DFT results

* Hg2Zn3S5 [R3m], -1% uniaxial strain along [11-20]: HSE06 min. optical phonon freq. at Γ (imag. as negative) 25.08 1/cm
* TaV5Rh2 [P-4m2]: r²SCAN V/N 14 A^3/atom
* Ga7AlSb8 [R3m]: GGA-PBEsol (remark: without LO-TO splitting) highest Γ-point phonon frequency 321 1/cm
* Zn$_{2}$Pb$_{2}$Bi$_{3}$As [C2]: WC calculated bandgap 0.0 eV
* YRhPdIn [F-43m]: HSE06 (remark: without LO-TO splitting) highest Γ-point phonon frequency 179 1/cm
* Ga2Al2NSb3 [R3m]: r²SCAN mass per unit volume 4.824 g/cm³, mean nearest-neighbour (NN) spacing 2.384 Å, cell length a 4.122 Å, c 40.18 Å, mean distance between the nitrogen site and the 4 closest atoms 2.280 Å
* La$_{2}$GeSi [Pmc2$_{1}$]: MACE-MPA-0 (machine-learned potential) V/N 26 A^3/atom
* KCl$_{3}$ [R-3m]: mTASK calculated bandgap 3.9 eV
* Sr$_{2}$MnO$_{2}$F$_{2}$ [I4/mmm]: HSE06 (remark: not the ground state; doubtful: the run may have ended in a false, metastable or unconverged electronic or spin state) min. optical phonon freq. at Γ (imag. as negative) 120.5 1/cm
* Ga$_{2}$PSb [Cm], constrained to the Ga$_{2}$AsSb lattice: r²SCAN mean nearest-neighbour (NN) spacing 2.482 Å, mean distance between the phosphorus site and the 4 closest atoms 2.453 Å
* orthorhombic Ag$_{3}$Sn, uniaxial [010] strain of +1.5%: HISS V/N 19 A^3/atom [experiment: unstrained Ag3Sn (Pmmn): volume 18.49 Å³/atom (diffraction)]
* PtAl$_{3}$ [Pmmn]: vdW-DF-C09 calculated bandgap 0.0 eV
* InAl3Sb4 [I-42m], -2% biaxial strain in the (100) plane: HSE06 calculated direct band gap 1.654 eV
* Zn$_{4}$STe$_{3}$ [Amm2]: GGA-PBEsol formation energy per atom -0.5 eV/atom
* Lu$_{3}$ScN$_{2}$O$_{3}$ [Cm]: GGA-PBEsol incompressibility 134 GPa
* La$_{3}$CoSn [Pm-3m], ε$_{biax}$ = +1.6% in the (111) plane: HISS+SOC density of states within about 0.2 eV of the Fermi energy 0.581 states/eV per atom, strain energy E$_{s}$ 5.092 meV atom⁻¹, average of the two in-plane principal stresses (tension taken as positive) 1.709 GPa
* AlS [P63/mmc]: r²SCAN+D3(BJ) (remark: without LO-TO splitting) highest Γ-point phonon frequency 506 1/cm
* Pd$_{2}$AuIn [P4/mmm]: GGA-PBEsol density of states within about 0.2 eV of the Fermi energy 0.179 states/eV per atom, isotropic shear modulus μ (Hill approximation) 61.28 GPa, VRH-averaged elastic modulus E 163.8 GPa, C$_{11}$ 226.5 GPa, C$_{12}$ 128.4 GPa, C$_{13}$ 143.5 GPa
* Sr$_{3}$La$_{3}$P$_{3}$TeSe$_{2}$ [Cm]: optB88-vdW direction-averaged hole mass m$_{h}$ (harmonic mean) 0.630 m_e
* Ni$_{5}$Pb [R32]: LDA (VWN) density of states within about 0.2 eV of the Fermi energy 1.454 states/eV per atom, maximum local spin moment 0.000 Bohr magnetons
* MnSi2 [I4/mcm]: PET-OMat-S (machine-learned potential) V/N 13 A^3/atom
* Ba$_{3}$Hf$_{3}$Sb$_{2}$P$_{4}$ [P-1]: optPBE-vdW formation energy per atom -1.0 eV/atom
* Zr$_{2}$Ni$_{2}$Sn [Cmmm], ε$_{biax}$ = +1.5% in the (010) plane: PBEsol+DMFT long-time d-shell moment in the paramagnet (maximum over sites) 0.062 Bohr magnetons, highest instantaneous on-site magnetic moment of the d electrons 1.039 Bohr magnetons, mass enhancement m*/m 1.098
* LaAgF$_{4}$ [P4/mmm]: LDA electron band mass 0.53 m_e